DFT results

[DFT-PBEsol] RbCuTiPN (Pmm2): density = 4.028 g/cm³, mean distance to the nearest neighbour = 2.261 Å, mean distance from N to its 4 nearest neighbours = 2.067 Å, mean distance from P to its 4 nearest neighbours = 2.330 Å
[DFT (r2SCAN)] FeCu5PtNi (Amm2): density = 10.77 g/cm³, mean distance to the nearest neighbour = 2.517 Å, lattice constant a = 4.216 Å, lattice constant b = 5.094 Å, lattice constant c = 9.010 Å, mean distance from Fe to its 12 nearest neighbours = 2.580 Å
[DFT-PBE] Cs4Sn3PbI12 (I4/m): density = 4.400 g/cm³, mean distance to the nearest neighbour = 3.340 Å, lattice constant a = 12.40 Å, lattice constant c = 12.85 Å, mean distance from Sn to its 6 nearest neighbours = 3.186 Å, mean distance from Pb to its 6 nearest neighbours = 3.229 Å
[DFT-PBE] Sc4AlInN6 (Cmmm): density = 4.952 g/cm³, mean distance to the nearest neighbour = 2.177 Å, lattice constant a = 4.499 Å, lattice constant b = 13.46 Å, lattice constant c = 4.492 Å, mean distance from In to its 6 nearest neighbours = 2.275 Å
[DFT (r2SCAN)] Al3In (Pm-3m): density = 4.396 g/cm³, mean distance to the nearest neighbour = 2.968 Å, lattice constant a = 4.197 Å, mean distance from Al to its 12 nearest neighbours = 2.968 Å, mean distance from In to its 12 nearest neighbours = 2.968 Å
[DFT-PBEsol] CrNbO4 (I4_1md): density = 5.412 g/cm³, mean distance to the nearest neighbour = 1.927 Å, lattice constant a = 6.571 Å, lattice constant c = 5.939 Å, mean distance from Nb to its 6 nearest neighbours = 1.988 Å
[DFT (r2SCAN)] β-Sn3N4: density = 5.873 g/cm³, mean distance to the nearest neighbour = 2.031 Å, lattice constant a = 8.848 Å, lattice constant c = 3.438 Å, mean distance from Sn to its 4 nearest neighbours = 2.039 Å; vs experimental value: Sn3N4 (γ, spinel, Fd-3m): density = 7.42 g/cm³
[DFT-PBEsol] Cd4TeSe3 (P-43m): density = 5.694 g/cm³, mean distance to the nearest neighbour = 2.667 Å, lattice constant a = 6.192 Å, mean distance from Te to its 4 nearest neighbours = 2.773 Å, mean distance from Se to its 4 nearest neighbours = 2.652 Å
[rVV10] ScSnGeSbSe3S2 (P3m1): density = 4.851 g/cm³, mean distance to the nearest neighbour = 2.774 Å, lattice constant a = 4.015 Å, lattice constant c = 16.16 Å, mean distance from Se to its 3 nearest neighbours = 2.833 Å, mean distance from S to its 3 nearest neighbours = 2.714 Å
[DFT-PBE] In4SbAs3 (P-43m): density = 5.341 g/cm³, mean distance to the nearest neighbour = 2.716 Å, lattice constant a = 6.304 Å, mean distance from Sb to its 4 nearest neighbours = 2.817 Å, mean distance from As to its 4 nearest neighbours = 2.702 Å
[DFT-PBEsol] BaSrZr2O6 (Imm2): density = 5.896 g/cm³, mean distance to the nearest neighbour = 2.190 Å, mean distance from Zr to its 6 nearest neighbours = 2.095 Å
[DFT-PBE] Cd2SeSO8 (Pm): density = 4.659 g/cm³, mean distance to the nearest neighbour = 1.700 Å, lattice constant a = 4.992 Å, lattice constant b = 6.611 Å, lattice constant c = 5.013 Å, β of the conventional cell = 92.05 °
[DFT-PBEsol] InGaAl2O6 (R3): density = 5.663 g/cm³, mean distance to the nearest neighbour = 1.922 Å, lattice constant a = 5.031 Å, lattice constant c = 13.42 Å, mean distance from In to its 6 nearest neighbours = 2.170 Å, mean distance from Ga to its 6 nearest neighbours = 2.007 Å
[DFT-PBE] MgZnSe2 (P-4m2): density = 4.073 g/cm³, mean distance to the nearest neighbour = 2.521 Å, mean distance from Zn to its 4 nearest neighbours = 2.502 Å, mean distance from Mg to its 4 nearest neighbours = 2.580 Å
[DFT-PBE] CsRbMg2Cl6 (P-6m2): density = 2.723 g/cm³, mean distance to the nearest neighbour = 2.750 Å, lattice constant a = 7.348 Å, lattice constant c = 6.255 Å, mean distance from Cs to its 12 nearest neighbours = 3.771 Å, mean distance from Rb to its 12 nearest neighbours = 3.769 Å
[DFT-PBEsol] Ru3Rh (Pm-3m): density = 12.60 g/cm³, mean distance to the nearest neighbour = 2.665 Å, lattice constant a = 3.769 Å, mean distance from Ru to its 12 nearest neighbours = 2.665 Å, mean distance from Rh to its 12 nearest neighbours = 2.665 Å
[DFT-PBEsol] awaruite (FeNi3): density = 9.086 g/cm³, mean distance to the nearest neighbour = 2.465 Å, lattice constant a = 3.487 Å, mean distance from Ni to its 12 nearest neighbours = 2.465 Å, mean distance from Fe to its 12 nearest neighbours = 2.465 Å; vs experimental value: a = 3.54 Å (L1_2)
[DFT (LDA)] MgCd2O3 (Cm): density = 5.776 g/cm³, mean distance to the nearest neighbour = 2.040 Å, lattice constant a = 17.98 Å, lattice constant b = 3.422 Å, lattice constant c = 5.552 Å, β of the conventional cell = 90.21 °
[DFT-PBEsol] HfZr2TiO8 (I-42m): density = 6.858 g/cm³, mean distance to the nearest neighbour = 1.979 Å, lattice constant a = 5.014 Å, lattice constant c = 10.34 Å, mean distance from Zr to its 4 nearest neighbours = 2.050 Å, mean distance from Hf to its 4 nearest neighbours = 2.173 Å
[DFT-PBEsol] Sr2ZnWO6 (Fm-3m): density = 6.913 g/cm³, mean distance to the nearest neighbour = 2.108 Å, lattice constant a = 7.937 Å, mean distance from Sr to its 12 nearest neighbours = 2.807 Å; vs experimental value: a = 7.956 Å (diffraction)
[DFT-PBE] Y2ScAlN4 (I4/mmm): density = 4.982 g/cm³, mean distance to the nearest neighbour = 2.277 Å, lattice constant a = 4.698 Å, lattice constant c = 9.236 Å, mean distance from Sc to its 6 nearest neighbours = 2.369 Å, mean distance from Al to its 6 nearest neighbours = 2.302 Å
[DFT (LDA)] Sn3PbSe2Te2 (I4/mmm): density = 7.149 g/cm³, mean distance to the nearest neighbour = 3.035 Å, lattice constant a = 6.097 Å, lattice constant c = 12.20 Å, mean distance from Pb to its 6 nearest neighbours = 3.062 Å, mean distance from Sn to its 6 nearest neighbours = 3.045 Å
[DFT-PBEsol] Sc2PdCdZn2 (Amm2): density = 7.003 g/cm³, mean distance to the nearest neighbour = 2.702 Å, lattice constant a = 8.652 Å, lattice constant b = 5.358 Å, lattice constant c = 8.992 Å, mean distance from Pd to its 12 nearest neighbours = 2.872 Å
[DFT-PBE] CaHfS3 (R32): density = 4.412 g/cm³, mean distance to the nearest neighbour = 2.599 Å, lattice constant a = 6.780 Å, lattice constant c = 17.85 Å, mean distance from Hf to its 6 nearest neighbours = 2.568 Å
[DFT-PBE] Mg3ZnO4 (Amm2): density = 3.291 g/cm³, mean distance to the nearest neighbour = 1.970 Å, lattice constant a = 3.295 Å, lattice constant b = 7.888 Å, lattice constant c = 7.856 Å, mean distance from Zn to its 4 nearest neighbours = 2.012 Å
[DFT (r2SCAN)] Y2Pt2SnGe (P-4m2): density = 9.094 g/cm³, mean distance to the nearest neighbour = 2.817 Å, mean distance from Sn to its 4 nearest neighbours = 2.845 Å, mean distance from Ge to its 4 nearest neighbours = 2.803 Å
[DFT-PBE] NbSi2C3 (Cmc2_1): density = 4.466 g/cm³, mean distance to the nearest neighbour = 1.916 Å, lattice constant a = 9.942 Å, lattice constant b = 5.689 Å, lattice constant c = 4.868 Å, mean distance from Si to its 4 nearest neighbours = 1.881 Å
[DFT-PBEsol] Na2CdSiO4 (Pmm2): density = 4.768 g/cm³, mean distance to the nearest neighbour = 2.022 Å, lattice constant a = 2.828 Å, lattice constant b = 4.152 Å, lattice constant c = 7.429 Å, mean distance from Na to its 4 nearest neighbours = 2.283 Å
[DFT-PBEsol] ScAl2In3N6 (Cm): density = 5.425 g/cm³, mean distance to the nearest neighbour = 1.980 Å, lattice constant a = 5.828 Å, lattice constant b = 10.12 Å, lattice constant c = 5.810 Å, β of the conventional cell = 109.5 °
[DFT (r2SCAN)] GeCSi4 (C222_1): density = 3.321 g/cm³, mean distance to the nearest neighbour = 2.082 Å, lattice constant a = 5.148 Å, lattice constant b = 15.05 Å, lattice constant c = 5.085 Å, mean distance from C to its 4 nearest neighbours = 1.955 Å
[DFT-PBE] YLuSi2O7 (C2): density = 4.969 g/cm³, mean distance to the nearest neighbour = 1.752 Å, lattice constant a = 6.867 Å, lattice constant b = 8.997 Å, lattice constant c = 4.779 Å, β of the conventional cell = 102.0 °
[DFT-PBEsol] ZrSnO4 (I4_1/a): density = 6.711 g/cm³, mean distance to the nearest neighbour = 2.009 Å, lattice constant a = 5.069 Å, lattice constant c = 10.55 Å, mean distance from Sn to its 4 nearest neighbours = 1.985 Å